revPBE0 predicts that tetragonal PtS has a calculated minimum direct energy gap of 2.524 eV. In the lab, it shows an optical gap of 0.8 eV (298 K).
HSE06 hybrid DFT predicts that trigonal LaScCu2O4 in P-3m1 has a calculated minimum direct energy gap of 3.640 eV.
GW (G0W0 from HSE06) gives monoclinic Rb2Be2Br5Cl in Cm a calculated bandgap of 7.08 eV.
SevenNet-l3i5+D3(BJ) (machine-learned potential) gives rhombohedral Rh4Sb3AsSe4 in R3 a formation energy of -0.60 eV atom⁻¹.
DFT-LDA gives Fe2CuAl3 in P4/mmm a net magnetic moment μ of 0.00 μB/atom.
HSE06 hybrid DFT predicts that tetragonal Ga3Al2N5 in I-4m2 has a lowest zone-center optical phonon frequency (negative if imaginary) of 142.3 1/cm.
DFT-LDA gives rhombohedral Sb in R-3m (+1% biaxial strain in the (11-20) plane, other dimensions held) a lowest zone-center optical phonon frequency (negative if imaginary) of 102.4 1/cm.
r2SCAN+D4 predicts that monoclinic Rb4HClBr2 in P2/m (uniaxial strain ∥ [001]: -3%, transverse dimensions constant) has an energy relative to the unstrained structure of 2.541 meV per atom and a uniaxial stress σ (positive in tension) of -0.765 GPa.
TPSS predicts that cubic Co2AlSi in Fm-3m (+1.6% biaxial strain in (110), no Poisson relaxation) has a calculated bandgap of 0.00 eV.
HISS gives Na2NiZnO4 in P2/m (+2.4% uniaxial strain along [100]) an energy relative to the unstrained structure of 3.808 meV per atom and a uniaxial stress σ (positive in tension) of 5.104 GPa.
DFT (PBEsol) gives rhombohedral GaAuBi2 in R3m (under 1.5 GPa pressure) a lowest zone-center optical phonon frequency (negative if imaginary) of 20.28 1/cm.
DFT (PBEsol) gives orthorhombic Zr4Nb4AlGa3 in Amm2 a N(E) within ~0.4 eV of EF of 0.780 states/eV per atom and a highest zone-center phonon frequency of the computed cell of 338.7 1/cm.
rVV10 gives CoS in P4/nmm a net magnetic moment μ of 0.23 μB/atom.
r2SCAN+D3(BJ) predicts that triclinic H3BOF4 in P-1 (under 3 GPa pressure) (remark: without LO-TO splitting) has a highest Γ-point phonon frequency of 3296 1/cm.
rVV10 predicts that rhombohedral SrPtGa2 in R-3m has a calculated bandgap of 0.00 eV.
PET-OMat-S (machine-learned potential) predicts that BaCaSbBr in R-3m has a lowest zone-center optical phonon frequency (negative if imaginary) of 41.12 1/cm, an average lattice thermal conductivity at 300 K of 0.876 W/m-K, a phonon thermal conductivity perpendicular to the c-axis at 300 K of 0.907 W/m-K, a lattice contribution to the c-axis thermal conductivity at 300 K of 0.814 W/m-K and an average κL at 300 K (isotopically pure) of 0.879 W/m-K.
DFT-LDA predicts that orthorhombic Ag5Zn in Pmmm has a calculated bandgap of 0.00 eV.
BEEF-vdW predicts that hexagonal KGaGe in P6_3/mmc has a formation energy of -0.23 eV atom⁻¹.
DFT (PBEsol) gives orthorhombic PtSiS in Pca2_1 a K0 of 165 GPa.
r2SCAN meta-GGA gives Na2Al2P2S in C2/m a formation energy of -0.90 eV atom⁻¹.
rev-vdW-DF2 predicts that hexagonal BN in P-6m2 (uniaxial strain ∥ [1-100]: -4.5%, transverse dimensions constant) (remark: without LO-TO splitting) has a highest Γ-point phonon frequency of 1493 1/cm. As measured, unstrained BN (hexagonal, AA' stacking, P63/mmc) has a highest zone-centre phonon of 1367 cm⁻¹ (infrared spectroscopy).
SevenNet-l3i5+D3(BJ) (machine-learned potential) predicts that trigonal BiTeF in P3m1 has a K0 of 38 GPa.
r2SCAN meta-GGA predicts that trigonal Ca3STe2 in P-3m1 (remark: without LO-TO splitting) has a highest Γ-point phonon frequency of 258 1/cm.
DFT-LDA predicts that orthorhombic HfO2 in Pmn2_1 (remark: doubtful: it includes the strain energy of another functional's geometry) has a formation energy of -3.86 eV atom⁻¹. In the lab, HfO2 (phase not stated) shows a formation enthalpy of -271.1 kcal/mol (298 K).